DFT results

1. tetragonal NiCu₄S₅ (No. 82): BEEF-vdW volume 17.9 Å³/atom
2. orthorhombic Ti₅Pt (No. 65): DFT-PBEsol volume 15.9 Å³/atom
3. wurtzite ZnTe (P63mc): PET-OMAD-S+D3(BJ) (machine-learned potential) volume 27.0 Å³/atom; vs experiment: volume 27.59 Å³/atom (diffraction)
4. rhombohedral HfWCSi (No. 160), at 10 GPa: DFT-PBEsol volume 13.4 Å³/atom
5. tetragonal LaTeSe₂O (No. 129), +2.25% biaxial strain in the (001) plane: DFT-PBEsol volume 23.8 Å³/atom
6. ZrWS3Se (Pm), +1.5% uniaxial strain along [001]: GFN1-xTB (tight binding) (remark: doubtful: it relaxed to a cell whose proportions differ from the given one's by over 8%) volume 20.0 Å³/atom
7. rhombohedral SrCoCuZn (No. 160): PET-OMat-S (machine-learned potential) volume 20.2 Å³/atom
8. C3H6N2S (P21/c), at 1 GPa: r2SCAN+D3(BJ) volume 8.7 Å³/atom; vs experiment: C3H6N2S (P21/c) at ambient pressure: volume 9.55 Å³/atom (120 K, diffraction)
9. tetragonal K₄Cd₄As₂BiSb (No. 107), -1.2% biaxial strain in the (110) plane: AM05 volume 29.4 Å³/atom
10. orthorhombic Nb₃Mo₁₃ (No. 38), at 10 GPa: hybrid DFT (HSE06) volume 15.2 Å³/atom
11. trigonal Hf₂Zr₂CN₃ (No. 156): MACE-MPA-0 (machine-learned potential) volume 12.2 Å³/atom
12. hexagonal Sr₂Zn₃Al (No. 187), +2% biaxial strain in the (11-20) plane: DFT (r2SCAN) volume 26.3 Å³/atom
13. rhombohedral Ta₂W₃Mo₂ (No. 166): hybrid DFT (HSE06) volume 16.2 Å³/atom
14. orthorhombic Mo₃Ru₄Co (No. 35): vdW-DF volume 14.7 Å³/atom
15. triclinic NaZnCdInS₄ (No. 1), P1 order with 60% unlike pairs: DFT (r2SCAN) volume 24.2 Å³/atom
16. rhombohedral Cu₂NbVO₆ (No. 146), -1.5% uniaxial strain along [0001]: DFT (r2SCAN) volume 10.5 Å³/atom
17. monoclinic C₁₀H₈N₂S₂ (No. 14), at 4.5 GPa: PET-MAD-S 1.6+D3(BJ) (machine-learned potential) volume 8.7 Å³/atom; vs experiment: C10H8N2S2 (P21/c) at ambient pressure: volume 10.94 Å³/atom (153 K, diffraction)
18. tetragonal Ra₂SH₂ (No. 139): hybrid DFT (HSE06) volume 25.0 Å³/atom
19. cubic MnRuRhGe (No. 216), -2% biaxial strain in the (001) plane: DFT-PBEsol volume 13.0 Å³/atom
20. Li2HfZr3N6 (Cm), at 4 GPa: PET-OMat-S (machine-learned potential) volume 11.5 Å³/atom
21. trigonal TiSn₂NbTe₈ (No. 156): HSE06+D3(BJ) volume 26.8 Å³/atom
22. Ba2SnTe3 (C2/c), -1.5% biaxial strain in the (001) plane: DFT (r2SCAN) volume 40.3 Å³/atom
23. orthorhombic Ta₃Cr₅ (No. 65), +1.5% uniaxial strain along [010]: PET-OMAD-S (machine-learned potential) volume 13.6 Å³/atom
24. hexagonal Mg₃PN₃ (No. 194), at 1.5 GPa: AM05 volume 13.1 Å³/atom
25. K4Sn4As2SbP (Cm): PET-OMat-S (machine-learned potential) volume 33.5 Å³/atom
26. rhombohedral TaW₂N₃ (No. 155): DFT (r2SCAN) volume 10.4 Å³/atom
27. monoclinic C₈H₆S₂ (No. 14): rVV10 volume 11.4 Å³/atom; vs experiment: volume 11.96 Å³/atom (173 K, diffraction)
28. L10 CoPt (No. 123), -0.5% uniaxial strain along [001]: DFT-PBEsol volume 12.9 Å³/atom; vs experiment: unstrained CoPt (P4/mmm): volume 13.34 Å³/atom (diffraction)
29. rhombohedral GdKS₂ (No. 166): MACE-MPA-0 (machine-learned potential) volume 26.9 Å³/atom; vs experiment: volume 26.29 Å³/atom (293 K, diffraction)
30. monoclinic Ca₂Cd₃Cu₂ (No. 12), +1.6% biaxial strain in the (001) plane: DFT-PBEsol volume 21.4 Å³/atom
31. orthorhombic ordered Sn₀.₁Ge₀.₃Si₀.₆ (No. 44): DFT (r2SCAN) volume 22.1 Å³/atom
32. CSe2 (P63/mmc): BEEF-vdW volume 17.3 Å³/atom